With r²SCAN, we obtain for VLaN3 in #1 a bulk modulus K of 130 GPa.
With PBEsol, we obtain for ordered Ta0.5Nb0.5C in #166 a bulk modulus K of 333 GPa.
Calculations on RhBiTe in #198 (temperature: 600, bands: hse06, doping: 20) with Boltzmann transport at a constant relaxation time (r2SCAN's bands fitted to HSE06's, with spin-orbit coupling) yield a Seebeck coefficient at 600 K and an electron concentration of 10²⁰ cm⁻³ in the constant relaxation time approximation of -259 μV K⁻¹, an inertial (conductivity) effective mass at 600 K with 10²⁰ electrons/cm³ of 0.92 m₀, an n-type Fermi surface complexity factor N_v*K* at 10²⁰ cm⁻³ and 600 K of 2.9, a power factor S²σ at optimal electron doping at 600 K for a relaxation time of 10 fs of 47.5 μW/(cm K²), a peak thermoelectric power factor (PF) for electrons along the most favorable axis at 600 K with a constant relaxation time of 10 fs of 47.5 μW/(cm K²) and an n-type power factor anisotropy at 600 K (best-axis peak over worst-axis value at the same doping) of 1.0.
Calculations on AuNi2La2 in #65 with r²SCAN yield a calculated density of 9.18 g/cc, a signed distance to the hull of all other phases (positive above) of 11 meV/atom, a cohesive energy of 4.62 eV/atom and a DOS at the Fermi level of 0.75 per eV per atom.
With r²SCAN, we obtain for Cu2MgSnSe4 in I-42m a calculated density of 5.06 g/cc, a signed distance to the hull of all other phases (positive above) of 20 meV/atom and a cohesive energy of 3.47 eV/atom. In experiments on it, the density is 5.188 g/cm³ (tetragonal, polycrystal, directly measured).
With r2SCAN+rVV10, we obtain for CsTl3Sn in Cmcm a net spin moment of 0.00 μB per atom.
Calculations on InGdO3 in #185 with r2SCAN with the gap of HSE06, with independent particles yield a k_film(193 nm) of 0.45 and a film RI at 193 nm of 2.27.
Calculations on orthopyroxene MgGeO3 with r²SCAN yield a mean atomic volume of 11.3 Å3/atom. In experiments on MgGeO3 (C2/c), the volume is 10.88 Å³/atom (293 K, diffraction).
With r²SCAN, we obtain for CuTa2O6 in P42/mnm a net spin moment of 0.00 μB per atom.
Calculations on Ga2Si2O7 in #15 (element: O) with harmonic phonons in HSE06 (as a correction to r2SCAN's) yield a wavenumber of the lowest-lying q = 0 optical phonon at the HSE06 level (negative for an unstable mode) of 125 1/cm, a highest Γ-point phonon frequency without LO-TO splitting (HSE06) of 1121 1/cm, a phonon ω_min over cell-doubling q (HSE06, < 0 if imaginary) of 77 1/cm, a largest imaginary phonon frequency (HSE06, given as negative, 0 if none) of 0 1/cm, a phonon ω_max (HSE06) of 1164 1/cm and a first moment of the normalized HSE06 phonon DOS of 489 1/cm.
With PBEsol, we obtain for GaSiO3 in #4 a bulk modulus K of 36 GPa.
Calculations on GaNaGe2O6 in #15 with HSE06 with spin-orbit coupling yield a computed band gap E_g of 4.80 eV.
With r²SCAN, we obtain for GaTi4C2 in #194 a calculated density of 5.04 g/cc, a signed distance to the hull of all other phases (positive above) of 43 meV/atom, a cohesive energy of 6.06 eV/atom and a DOS at the Fermi level of 0.36 per eV per atom.
With HSE06, we obtain for La2Ca2O5 in #64 a computed smallest direct band-gap energy E_g,dir of 4.98 eV, a calculated density of 5.48 g/cc and a signed distance to the hull of all other phases (positive above) of 159 meV/atom.
With HSE06, we obtain for ordered MgTe0.75S0.25 in #25 an optical dielectric constant of 4.73, a min. optical phonon freq. (Γ point) of 50 1/cm and a top of the phonon spectrum at Γ with the LO–TO correction applied of 351 1/cm.
Calculations on IrDy6Se5 in #12 with r²SCAN yield a room-temperature resistivity of 127.7 μΩ cm.